Calculated properties

Q: What does hybrid DFT (HSE06) give for Ti substituting for Zr (8-fold site) in Zr5Pb3 (P63/mcm) (1 in 20)?
A: The near-Fermi-level density of states (DOS, window half-width ≈ 0.4 eV) is 0.477 states/eV per atom.

Task: estimate the DFT (r2SCAN) result for Sr2LaFeO6 (Fm-3m) (remark: not the ground state).
Answer: magnetization M 0.30 μ_B/atom

Q: What does MS-PBEl give for L12 Ni₃Al?
A: The near-Fermi-level density of states (DOS, window half-width ≈ 0.4 eV) is 0.559 states/eV per atom, the spin polarisation in the vicinity of the Fermi level is -46.69 % and the largest atomic spin magnetic moment is 0.349 μB.
In the lab, Ni3Al (Pm-3m) shows an ordered moment of 0.075 μB (cubic Cu3Au type (L1_2), for Ni, magnetisation).

Q: What does revTPSS give for Cu_{Zn} in Mg₃ZnO₄ (P-43m) (site fraction 1/4)?
A: The total spin moment per cell is 1 μB and the largest atomic spin magnetic moment is 0.615 μB.